formula & symmetry & system & experiment & functional & remark & result \\
\hline
triclinic Ag₅Cd₂ & P-1, triclinic & keeping the Ag₅Zn₂ lattice & - & DFT-PBEsol & - & electronic density of states near the Fermi level (within about 0.2 eV) 0.265 states/eV per atom \\
orthorhombic Ir₇Pt & Fmm2, orthorhombic & +3% strain applied along the [001] axis & - & DFT-r2SCAN & - & electronic density of states near the Fermi level (within about 0.2 eV) 1.321 states/eV per atom; strain-induced change in total energy 17.14 meV atom⁻¹; stress along the uniaxial loading direction (positive for tension) 11.92 GPa \\
orthorhombic AuIn₅ & Cmmm, orthorhombic & - & - & DFT-PBEsol & - & electronic density of states near the Fermi level (within about 0.2 eV) 0.455 states/eV per atom \\
tetragonal HfAuAg & I4mm, tetragonal & - & - & DFT-r2SCAN & - & electronic density of states near the Fermi level (within about 0.2 eV) 0.505 states/eV per atom; mean carrier speed at the Fermi energy 2.512 10⁵ m/s; elastic tensor component C11 158.3 GPa; elastic tensor component C12 165.9 GPa; elastic tensor component C13 114.3 GPa; elastic tensor component C33 248.3 GPa \\
hexagonal chromium monosulfide & P6₃/mmc, hexagonal & - & CrS (C2/c): ordered moment = 3.4 μB (for Cr, 77 K) & DFT-r2SCAN & not the ground state & electronic density of states near the Fermi level (within about 0.2 eV) 0.421 states/eV per atom; DOS spin polarization near E_F 75.68 %; largest local spin magnetic moment μ_spin 3.728 μ_B \\
tetragonal ScPt₂Cd & P4/mmm, tetragonal & - & - & DFT-PBEsol & - & electronic density of states near the Fermi level (within about 0.2 eV) 0.284 states/eV per atom; mean carrier speed at the Fermi energy 7.396 10⁵ m/s; Voigt–Reuss–Hill shear modulus 48.70 GPa; VRH Young's modulus 132.6 GPa; elastic tensor component C11 189.9 GPa; elastic tensor component C12 169.0 GPa \\
hexagonal niobium monoselenide & P6₃/mmc, hexagonal & - & - & WC & - & electronic density of states near the Fermi level (within about 0.2 eV) 0.774 states/eV per atom; mean carrier speed at the Fermi energy 4.746 10⁵ m/s \\
tetragonal Mn₈Ge & I4/mmm, tetragonal & - & - & DFT-PBEsol & - & electronic density of states near the Fermi level (within about 0.2 eV) 1.214 states/eV per atom \\
tetragonal Co₄Cu₃ & I4/mmm, tetragonal & -1% strain applied along the [100] axis & - & DFT-HSE06 & doubtful: the cells may be in different spin or electronic states, so their differences needn't come from the stated change & electronic density of states near the Fermi level (within about 0.2 eV) 0.254 states/eV per atom; DOS spin polarization near E_F -27.49 %; largest local spin magnetic moment μ_spin 2.053 μ_B \\
trigonal In₄NAsSb₂ & P3m1, trigonal & - & - & BEEF-vdW & - & electronic density of states near the Fermi level (within about 0.2 eV) 0.215 states/eV per atom \\
hexagonal ZrPo & P6₃/mmc, hexagonal & +1% strain applied along the [1-100] axis & - & MS1 & - & electronic density of states near the Fermi level (within about 0.2 eV) 0.309 states/eV per atom; strain-induced change in total energy 0.594 meV atom⁻¹; stress along the uniaxial loading direction (positive for tension) 0.835 GPa \\
tetragonal ditantalum carbide & I4/mcm, tetragonal & keeping the Ta₂B lattice & - & DFT-HSE06 & - & electronic density of states near the Fermi level (within about 0.2 eV) 0.391 states/eV per atom \\
hexagonal bismuth monotelluride & P6₃/mmc, hexagonal & - & - & OFR2 & doubtful & electronic density of states near the Fermi level (within about 0.2 eV) 0.825 states/eV per atom; energy difference ΔE vs. the rock salt (B1) structure 205.3 meV atom⁻¹ \\
Cu3AlS4 & I-42m & - & - & DFT-HSE06 & doubtful: the average over energy may be far from the value at the Fermi level itself, and can even change the other way & electronic density of states near the Fermi level (within about 0.2 eV) 0.550 states/eV per atom \\
tetragonal Mn₂Co₄AlGe & P4/mmm, tetragonal & uniaxial [001] strain of +3%, laterally clamped & - & MVS & - & electronic density of states near the Fermi level (within about 0.2 eV) 0.723 states/eV per atom; DOS spin polarization near E_F -34.03 %; largest local spin magnetic moment μ_spin 3.293 μ_B \\
Ga5AsSe4 & Immm & - & - & AM05 & - & electronic density of states near the Fermi level (within about 0.2 eV) 0.294 states/eV per atom \\
orthorhombic Sr₂Ga₂Bi & Cmmm, orthorhombic & keeping the Sr₂Sn₂Bi lattice & - & mBEEF & - & electronic density of states near the Fermi level (within about 0.2 eV) 0.591 states/eV per atom \\
orthorhombic IrMoO₅ & Amm2, orthorhombic & external pressure of 8 GPa & - & revTPSS & - & electronic density of states near the Fermi level (within about 0.2 eV) 0.241 states/eV per atom \\
orthorhombic Sc₄Te₃Se & Cmmm, orthorhombic & +1.2% strain applied along the [100] axis & - & DFT (LDA) & - & electronic density of states near the Fermi level (within about 0.2 eV) 0.670 states/eV per atom \\
hexagonal In₂SnC & P6₃/mmc, hexagonal & - & - & DFT-r2SCAN & - & electronic density of states near the Fermi level (within about 0.2 eV) 0.223 states/eV per atom \\
orthorhombic Mo₂Co₅Rh & Amm2, orthorhombic & (010) biaxial strain, ε = +1% & - & DFT-HSE06 & - & electronic density of states near the Fermi level (within about 0.2 eV) 0.434 states/eV per atom; DOS spin polarization near E_F 32.87 %; largest local spin magnetic moment μ_spin 1.746 μ_B \\
Rh8Cu & I4/mmm & at 16 GPa & - & DFT-PBEsol & - & electronic density of states near the Fermi level (within about 0.2 eV) 1.538 states/eV per atom \\
MnCo3 & P63/mmc & -1% biaxial strain in the (0001) plane & unstrained Co0.75Mn0.25 (alloy, Fm-3m): ordered moment = 0.6 μB (for Co, average moment) & DFT-r2SCAN & - & electronic density of states near the Fermi level (within about 0.2 eV) 0.855 states/eV per atom; DOS spin polarization near E_F -65.89 %; largest local spin magnetic moment μ_spin 3.436 μ_B \\
tetragonal SrPtSi₃ & I4mm, tetragonal & - & - & LAK & - & electronic density of states near the Fermi level (within about 0.2 eV) 0.283 states/eV per atom \\
trigonal Fe₃Co₂ & P-3m1, trigonal & (0001) biaxial strain, ε = -3% & - & DFT-r2SCAN & - & electronic density of states near the Fermi level (within about 0.2 eV) 0.303 states/eV per atom; DOS spin polarization near E_F -45.03 %; largest local spin magnetic moment μ_spin 2.978 μ_B \\
monoclinic HfTiMo₂N₂ & Pm, monoclinic & under +2.25% shear between [001] and [010] & - & DFT-HSE06 & - & electronic density of states near the Fermi level (within about 0.2 eV) 0.313 states/eV per atom \\
Hf2CTe & P63/mmc & - & - & DFT-PBEsol & - & electronic density of states near the Fermi level (within about 0.2 eV) 0.208 states/eV per atom; Voigt–Reuss–Hill shear modulus 108.4 GPa; VRH Young's modulus 264.7 GPa; elastic tensor component C11 282.0 GPa; elastic tensor component C12 83.08 GPa; elastic tensor component C13 99.05 GPa \\
monoclinic Ba₄PtSeI₂ & P2/m, monoclinic & - & - & mBEEF & - & electronic density of states near the Fermi level (within about 0.2 eV) 0.607 states/eV per atom \\
L12 Cu₃Ag & Pm-3m, cubic & - & - & OFR2 & - & electronic density of states near the Fermi level (within about 0.2 eV) 0.335 states/eV per atom; mean carrier speed at the Fermi energy 8.861 10⁵ m/s \\
monoclinic Pd₄PtSe & C2/m, monoclinic & keeping the Pd₄PtTe lattice & - & AM05 & - & electronic density of states near the Fermi level (within about 0.2 eV) 1.193 states/eV per atom \\
tetragonal ZrPt₆Cu & P4/mmm, tetragonal & external pressure of 8 GPa & - & optPBE-vdW & - & electronic density of states near the Fermi level (within about 0.2 eV) 0.837 states/eV per atom \\
tetragonal CePtPO & P4/nmm, tetragonal & external pressure of 8 GPa & - & DFT-PBEsol & - & electronic density of states near the Fermi level (within about 0.2 eV) 0.983 states/eV per atom \\